Q: What does DFT-HSE06 give for triclinic K2ZnMo2O8·2H2O (No. 2)?
A: The theoretical Eg is 5.7 eV.

Task: estimate the DFT-HSE06 result for orthorhombic NaCuO2 (No. 62).
Answer: theoretical Eg 2.9 eV

Task: estimate the DFT-HSE06 result for tetragonal LaAcAl2O6 (No. 123).
Answer: theoretical Eg 5.1 eV

Task: estimate the DFT-HSE06 result for monoclinic V3SbS6 (No. 8).
Answer: theoretical Eg 0.4 eV

Q: What does DFT-HSE06 give for tetragonal KNa2VO4 (No. 121)?
A: The theoretical Eg is 5.5 eV.

Task: estimate the DFT-HSE06 result for tetragonal KNaO (No. 129).
Answer: theoretical Eg 3.8 eV

Task: estimate the GW (G₀W₀@r²SCAN) result for CaRh2O4 (Pmmn).
Answer: theoretical Eg 2.7 eV

Q: What does G0W0 with spin-orbit coupling give for TlBiMo2O8 (Pccm)?
A: The theoretical Eg is 3.7 eV.

Q: What does DFT-HSE06 give for tetragonal Tl2MgSe4 (No. 82)?
A: The theoretical Eg is 1.3 eV.

Task: estimate the r²SCAN+rVV10 result for monoclinic As2S3 (No. 4).
Answer: theoretical Eg 2.0 eV
In experiments on As2S3 (amorphous), the optical gap is 2.4 eV (298 K, Tauc gap, approximate, optical absorption).

Task: estimate the DFT-HSE06 result for tetragonal Na2CdSnS4 (No. 121).
Answer: theoretical Eg 2.6 eV

Task: estimate the HSE06 with spin-orbit coupling result for orthorhombic TiOI2 (No. 44).
Answer: theoretical Eg 1.1 eV

Task: estimate the DFT-HSE06 result for monoclinic Cs2LiTlF6 (No. 12).
Answer: theoretical Eg 5.1 eV

Q: What does DFT-r2SCAN give for hexagonal AuI (No. 187)?
A: The theoretical Eg is 0.0 eV.

Q: What does DFT-HSE06 give for Ag2Te3 (C2)?
A: The theoretical Eg is 0.9 eV.

Q: What does DFT-HSE06 give for orthorhombic La3AlS6 (No. 34)?
A: The theoretical Eg is 1.7 eV.

Q: What does DFT-r2SCAN give for triclinic Ba2SrOI4 (No. 2)?
A: The theoretical Eg is 3.9 eV.

Task: estimate the r²SCAN+rVV10 result for cubic Cs2LiScCl6 (No. 225).
Answer: theoretical Eg 4.2 eV

Q: What does DFT-HSE06 give for hexagonal AlSeF (No. 187)?
A: The theoretical Eg is 1.9 eV.

Task: estimate the DFT-HSE06 result for monoclinic CaSnSiO5 (No. 15).
Answer: theoretical Eg 5.3 eV

Task: estimate the DFT-HSE06 result for BaBiO2Cl (Cmcm).
Answer: theoretical Eg 4.4 eV
In the lab, it shows a band gap of 3.71 eV (powder, UV-vis diffuse reflectance).

Task: estimate the DFT-HSE06 result for cubic K2S (No. 225).
Answer: theoretical Eg 3.4 eV

Q: What does DFT-r2SCAN give for monoclinic ZrTiO4 (No. 7)?
A: The theoretical Eg is 3.6 eV.
As measured, ZrTiO4 (alloy, Pbcn) has a band gap of 3.65 eV (diffuse reflectance at room temperature).

Q: What does DFT-HSE06 give for rhombohedral TlSbS2 (No. 166)?
A: The theoretical Eg is 0.6 eV.
In experiments on TlSbS2 (P-1), the band gap is 1.42 eV (thermal gap, conductivity vs temperature).